[r2SCAN] AuIn2 (Fm-3m), -0.5% uniaxial strain along [001]: volume = 24 Å³/atom; vs experiment: unstrained AuIn2 (Fm-3m): volume = 22.91 Å³/atom (diffraction)
[PBE] LaCu2 (#191): volume = 21 Å³/atom; vs experiment: volume = 20.81 Å³/atom (diffraction)
[PBE] rutile RuO2: volume = 11 Å³/atom; vs experiment: volume = 10.46 Å³/atom (diffraction)
[PET-OMat-S (machine-learned potential)] BP (#194): volume = 10 Å³/atom; vs experiment: BP (F-43m): volume = 11.77 Å³/atom (diffraction)
[SevenNet-l3i5 (machine-learned potential)] alpha-GeTe (#160), -2% uniaxial strain along [1-100]: volume = 28 Å³/atom; vs experiment: unstrained GeTe (Fm-3m): volume = 26.81 Å³/atom (diffraction)
[TPSS] GaSb-I: volume = 29 Å³/atom
[r2SCAN] NbRuRhCu (#99): volume = 14 Å³/atom
[SevenNet-0 (machine-learned potential)] HfZrCO (P4/mmm): volume = 12 Å³/atom